Simulation summary

Task: estimate the rVV10 result for Ga2In2Te5Se (Cm) (remark: without LO-TO splitting).
Answer: ω_max(Γ) 227 cm^-1

Q: What does HSE06 hybrid DFT give for K2H2S (C2/c) (remark: without LO-TO splitting)?
A: The ω_max(Γ) is 4266 cm^-1.

Task: estimate the DFT (PBEsol) result for KAlS3 (Cmc21) (on the lattice of KTlS3) (remark: without LO-TO splitting).
Answer: ω_max(Γ) 468 cm^-1

Task: estimate the PET-MAD-S 1.6 (machine-learned potential) result for Sr2YLaIr (P4/mmm) (remark: without LO-TO splitting).
Answer: ω_max(Γ) 162 cm^-1

Task: estimate the DFT (PBEsol) result for LaIr3Pt2 (P6/mmm) (remark: without LO-TO splitting).
Answer: ω_max(Γ) 217 cm^-1

Q: What does r2SCAN meta-GGA give for aluminium antimonide (biaxially strained by -3.6% in the (001) plane) (remark: without LO-TO splitting)?
A: The ω_max(Γ) is 334 cm^-1.
Experimentally, unstrained AlSb (F-43m) has a highest zone-centre phonon of 319 cm⁻¹ (infrared reststrahlen reflectivity).

Task: estimate the HSE06 hybrid DFT result for Ba3Sr3P3ICl2 (Cm) (biaxially strained by -3.6% in the (001) plane) (remark: without LO-TO splitting).
Answer: ω_max(Γ) 264 cm^-1

Task: estimate the HSE06 hybrid DFT result for YGe2 (P6/mmm) (in the YSi2 lattice) (remark: without LO-TO splitting).
Answer: ω_max(Γ) 294 cm^-1

Task: estimate the DFT (PBEsol) result for CdIn2Se4 (I4/m) (remark: without LO-TO splitting).
Answer: ω_max(Γ) 232 cm^-1

Q: What does DFT (PBEsol) give for In2Ga2N3As (Pmm2) (in the In2Al2N3As lattice) (remark: without LO-TO splitting)?
A: The ω_max(Γ) is 566 cm^-1.

Task: estimate the PET-OMAD-S (machine-learned potential) result for Mg5S4Se (I4/mmm) (remark: without LO-TO splitting).
Answer: ω_max(Γ) 338 cm^-1

Q: What does DFT (PBEsol) give for V4Mo2N3 (C2) (remark: without LO-TO splitting)?
A: The ω_max(Γ) is 687 cm^-1.

Q: What does DFT (PBEsol) give for Zn2Cd4SeTe5 (P3m1) (biaxially strained by +3% in the (0001) plane) (remark: without LO-TO splitting)?
A: The ω_max(Γ) is 212 cm^-1.

Task: estimate the DFT (PBEsol) result for NbNi2 (P6/mmm) (remark: without LO-TO splitting).
Answer: ω_max(Γ) 278 cm^-1

Task: estimate the r2SCAN meta-GGA result for chalcopyrite cadmium tin diarsenide (+2% uniaxial deformation along [110]) (remark: without LO-TO splitting).
Answer: ω_max(Γ) 224 cm^-1

Task: estimate the DFT (PBEsol) result for Ti2NiSi (P4/mmm) (remark: without LO-TO splitting).
Answer: ω_max(Γ) 388 cm^-1

Task: estimate the DFT (PBEsol) result for InGa2P3 (I-4m2) (biaxially strained by -2.4% in the (001) plane) (remark: without LO-TO splitting).
Answer: ω_max(Γ) 371 cm^-1

Q: What does DFT (PBEsol) give for Au2AgIn2Sn (P-4m2) (biaxially strained by -0.75% in the (001) plane) (remark: without LO-TO splitting)?
A: The ω_max(Γ) is 154 cm^-1.

Task: estimate the HSE06 hybrid DFT result for CaHg2 (Imma) (remark: doubtful; without LO-TO splitting).
Answer: ω_max(Γ) 197 cm^-1

Task: estimate the DFT (PBEsol) result for Cd3HgS4 (Amm2) (remark: without LO-TO splitting).
Answer: ω_max(Γ) 295 cm^-1

Q: What does r2SCAN+rVV10 give for PbHgSeTe (P-6m2) (remark: without LO-TO splitting)?
A: The ω_max(Γ) is 154 cm^-1.

Q: What does PET-MAD-S 1.6 (machine-learned potential) give for InZr2Ti (P4/mmm) (remark: without LO-TO splitting)?
A: The ω_max(Γ) is 204 cm^-1.

Q: What does HSE06 hybrid DFT give for Nb2Pt (I4/mcm) (at 12 GPa) (remark: without LO-TO splitting)?
A: The ω_max(Γ) is 299 cm^-1.

Task: estimate the DFT (PBEsol) result for Hf2TaN (Cmmm) (remark: without LO-TO splitting).
Answer: ω_max(Γ) 673 cm^-1

Task: estimate the HSE06 hybrid DFT result for tungsten hemiboride (I4/mcm) (+4.5% uniaxial deformation along [100]) (remark: without LO-TO splitting).
Answer: ω_max(Γ) 592 cm^-1

Q: What does PET-OMat-S+D3(BJ) (machine-learned potential) give for Ga4AlPAs4 (R3m) ((0001)-plane biaxial strain: -2.25%, cell clamped out of plane) (remark: without LO-TO splitting)?
A: The ω_max(Γ) is 454 cm^-1.

Task: estimate the PET-MAD-S 1.6 (machine-learned potential) result for Rb2AuI (Cmcm) (remark: without LO-TO splitting).
Answer: ω_max(Γ) 105 cm^-1

Q: What does DFT (PBEsol) give for LaNi4In (F-43m) (remark: without LO-TO splitting)?
A: The ω_max(Γ) is 267 cm^-1.

Q: What does MACE-MPA-0 (machine-learned potential) give for Ta2MoWC2 (P3m1) (remark: without LO-TO splitting)?
A: The ω_max(Γ) is 528 cm^-1.

Q: What does vdW-DF give for TiIrZn2 (F-43m) (remark: without LO-TO splitting)?
A: The ω_max(Γ) is 241 cm^-1.

Q: What does PET-MAD-S 1.6 (machine-learned potential) give for Ag3AuSe2 (R32) (-1% uniaxial deformation along [11-20]) (remark: without LO-TO splitting)?
A: The ω_max(Γ) is 201 cm^-1.

Task: estimate the DFT (PBEsol) result for Ti3Mo2Si2C7 (R3m) (-1.5% biaxial strain in the (0001) plane) (remark: without LO-TO splitting).
Answer: ω_max(Γ) 804 cm^-1